Simulation summary

Rh4Ni2Y3 in P-1, no. 2 by DFT (r2SCAN) → average volume of yttrium atoms by Bader partitioning 14.5 Å³, average volume of nickel atoms by Bader partitioning 14.6 Å³, average volume of rhodium atoms by Bader partitioning 19.5 Å³
stannite SnFeCu2S4 by DFT (r2SCAN) → average volume per atom 19.7 Å^3/atom [lab value: volume 19.91 Å³/atom (diffraction)]
Co4TaMg in F-43m, no. 216 by DFT (r2SCAN) → Fermi-level DOS projected onto Ta 5d orbitals (per eV per Ta atom) 0.54, Fermi-level DOS projected onto Co 3d orbitals (per eV per Co atom) 1.21
GaLaSr in Pnma, no. 62 by DFT (r2SCAN) → La quadrupolar coupling magnitude 37.6 MHz, highest La NQR frequency 8.02 MHz, electric field gradient (EFG) Vzz at gallium nuclei 1.77 ×10²¹ V/m², EFG asymmetry (Ga) 0.67, Ga quadrupolar coupling magnitude 7.31 MHz, highest Ga NQR frequency 3.92 MHz
SnSr2Se4 in Ama2, no. 40 by r2SCAN+rVV10 → hole mass along the b-axis 1.1 m_e, hole mass along the a-axis 1.7 m_e, effective hole mass along the crystallographic c axis 2.4 m_e
Na3Ac2(BO3)3 in Amm2 by DFT (r2SCAN) → electron density-of-states effective mass 0.53 m_e, NC (300 K) 9.6e+18 cm^-3, CB1–CB2 separation 2.44 eV, mh 5.2 m_e, valence-band density-of-states effective mass 6.2 m_e, Nv at 300 K 3.9e+20 cm^-3
Sn4Pd3ScSr2 in P-4m2, no. 115 by DFT (r2SCAN) → average volume per atom 24.4 Å^3/atom
V2Be2O7 in C2/c, no. 15 by DFT (r2SCAN) → energy spacing of the two uppermost valence bands 0.00 eV
InAu5Pd6 in Cmmm, no. 65 by DFT (r2SCAN) → Drude plasma energy ħΩ_p 5.67 eV, RMS Fermi velocity 8.57 ×10⁵ m/s, ρλ 13.8 ×10⁻¹⁶ Ω m², smallest principal plasma frequency 5.40 eV, maximum plasma frequency 5.87 eV, ρ × λ (best axis) 13.1 ×10⁻¹⁶ Ω m²
CuNi12Mn3 in P4/mmm, no. 123 by DFT (r2SCAN) → (ρλ)_max (worst transport axis) 13.4 ×10⁻¹⁶ Ω m², spin polarization of the current 50 %
PdPuP in P63/mmc, no. 194 by DFT (r2SCAN) → formation energy -1.20 eV/atom
Ta3InB2 in P63/mmc by DFT (r2SCAN) → ⟨q_Bader⟩(Ta) 1.34 e, ⟨q_Bader⟩(In) -0.54 e, ⟨q_Bader⟩(B) -1.74 e
Ca6Mg2O in Fm-3m by DFT (r2SCAN) → reflectance at 450 nm 59 %, reflectance at 550 nm 63 %, reflectance at 633 nm 60 %, reflectance at 650 nm 61 %
Bi2AcO4At in P4/mmm, no. 123 by DFT (r2SCAN) → energy above the convex hull 0.0 meV per atom, ρ 9.16 g/cm3, E_form (SOC) -1.845 eV/atom
C3H6BiI2NS2 in C2/c, no. 15 by r2SCAN+rVV10 shifted to the HSE06 gap → RI at 589 nm (vibration direction 32° from a) 2.35, refractive index for 589 nm light polarised parallel to the b-axis 2.37, refractive index at 589 nm at 29° to the c axis 2.43
MoKCsSe4 in P21/m, no. 11 by r2SCAN+rVV10 → electric field gradient (EFG) Vzz at cesium nuclei 2.00 ×10²¹ V/m², EFG asymmetry (Cs) 0.82, Cs quadrupolar coupling magnitude 0.166 MHz, highest Cs NQR frequency 0.033 MHz, electric field gradient (EFG) Vzz at potassium nuclei 1.19 ×10²¹ V/m², EFG asymmetry (K) 0.67